| Compound | Symmetry | System | Theory | Remark | Result | experimental value |
|---|---|---|---|---|---|---|
| MgB9N | R-3m | interstitial Al atom | r2SCAN, against HSE06's band edges | - | depth of the deepest CTL from the closest band edge 1.08 eV | - |
| Co2NbGa | Fm-3m | - | r2SCAN meta-GGA | - | volume 13.0 Å³ per atom | volume = 13.17 Å³/atom (diffraction) |
| Ti3Te2 | I4/mmm | - | r2SCAN+D4 | - | elastic shear modulus 30 GPa; E-modulus 74 GPa | - |
| chalcopyrite ZnSiSb2 | - | nonmagnetic calculation | r2SCAN+rVV10 | - | theoretical energy band gap 0.83 eV | - |
| TlDyS2 | R-3m | - | HSE06 hybrid DFT | 4f levels left out | theoretical energy band gap 2.05 eV | - |
| ecandrewsite (ZnTiO3) | - | Se replacing Ti | the study of a defect in HSE06 (with r2SCAN's lattice and size correction) | - | HSE06 donor ionization energy 2.42 eV; HSE06-calculated depth ΔE of the deepest defect level from the closer of Ec and Ev 2.42 eV | - |
| BiScO4 | I41md | - | r2SCAN meta-GGA | - | volume 13.0 Å³ per atom | - |
| ThPt2 | I4/mmm | - | r2SCAN+rVV10 | - | K0 166 GPa | - |
| Cu12AuO4(PO4)3 | Cm | - | r2SCAN meta-GGA | - | K0 66 GPa | - |
| Fe9Co7 | Pm-3m | - | r2SCAN meta-GGA | - | γ (most stable face and termination) 2.71 J m-2; Φ (lowest-energy face, lowest-energy termination) 4.91 eV | - |
| chalcopyrite CuGaTe2 | I-42d | - | DFT (PBEsol) | - | density 6.03 g/cm³; energy relative to the most stable decomposition products -29 meV per atom | density = 5.99 g/cm³ (chalcopyrite) |
| Mg2CdSe3 | I-4m2 | - | r2SCAN+rVV10 | - | E_f -1.21 eV/atom | - |
| RuO2 | P42/mnm | - | DFT (PBEsol) | - | E_f -1.11 eV/atom | formation enthalpy = -305.1 kJ/mol, or -1.054 eV/atom (298 K, Kubaschewski thermochemical tables) |
| La2GaN3 | C2/c | - | r2SCAN meta-GGA | - | E_f -1.26 eV/atom | - |
| AgAl3As2Te2 | P-4m2 | - | r2SCAN meta-GGA | - | magnetic moment 0.00 μB per atom | - |
| BaSn2P2 | P42mc | (100) surface | r2SCAN+rVV10 | perhaps lowered by a distortion | E_surf 0.63 J m-2 | - |
| TeS2 | R-3m | - | HSE06+D3 | - | theoretical lowest direct bandgap 0.79 eV; theoretical energy gap including spin-orbit interaction 0.62 eV; density 4.52 g/cm³; energy relative to the most stable decomposition products 140 meV per atom | - |
| ordered Cd0.25Zn0.75Se | I-42m | - | DD-RSH-CAM with spin-orbit coupling | - | theoretical energy band gap 2.61 eV | Cd0.25Zn0.75Se (alloy, F-43m): band gap = 2.46 eV (film, 15 K, photoluminescence) |
| Mn2C | Pnnm | - | r2SCAN meta-GGA | - | highest magnetic moment on any atom 2.55 μ_B; volume magnetization μ0M 1.95 T; modulus of the electron spin polarization P(EF) 13 %; E(lowest non-FM order) − E(FM) 75 meV per magnetic atom | - |
| NiPdSi2 | Pmn21 | (102) surface, no spin | r2SCAN meta-GGA | - | E_surf 1.45 J m-2 | - |
| Be15InSi16As32 | I-4 | - | r2SCANh | - | E_f -0.28 eV/atom | - |
| Lu2CSe | P63/mmc | - | r2SCAN meta-GGA | - | volume 18.6 Å³ per atom | - |
| Ti6O11(OH)2 | C2/m | - | r2SCAN meta-GGA | - | self-trapped electron level depth 0.88 eV; self-trapping energy of the electron polaron 0.36 eV; energy level below the CBM of an electron self-trapped on Ti 0.88 eV | - |
| (11-20)-oriented La2In surface | P-6m2 | - | r2SCAN meta-GGA | - | E_surf 0.79 J m-2 | - |
| Ba2V2O7 | P-1 | - | r2SCAN meta-GGA | - | volume 16.4 Å³ per atom | - |
| (102)-oriented NbF4 surface | I4/mmm | - | r2SCAN+rVV10 | - | E_surf 0.41 J m-2 | - |
| Hf6C | P-31m | dilute W dopant | r2SCAN meta-GGA | - | solution energy of W 1.07 eV; enthalpy of solution of W at saturation 1.31 eV; ΔV_rel(W) -8.5 Å³ | - |
| Y4Cd3In | R-3m | - | r2SCAN+rVV10 | - | density 6.50 g/cm³; energy relative to the most stable decomposition products 0 meV per atom; atomization energy per atom 3.47 eV/atom; DOS at EF 0.85 per eV per atom | - |
| Y2ScN3 | P-3m1 | - | r2SCAN meta-GGA | - | K0 181 GPa | - |
| (212)-oriented FeAl3 surface | P42/mnm | nonmagnetic calculation | r2SCAN meta-GGA | may be polar | E_surf 1.96 J m-2 | - |
| Y2NiAl4Si2 | I4/mmm | - | r2SCAN meta-GGA | - | volume 17.9 Å³ per atom | - |
| CdZnSi2As4 | I-4 | Ag replacing Cd | the study of a defect (r2SCAN, against HSE06's band edges) | - | formation energy of the defect with the Fermi level at mid-gap, under growth conditions that favour it 0.32 eV; defect formation energy at mid-gap on the lowest-energy site under the most favorable growth conditions 0.32 eV | - |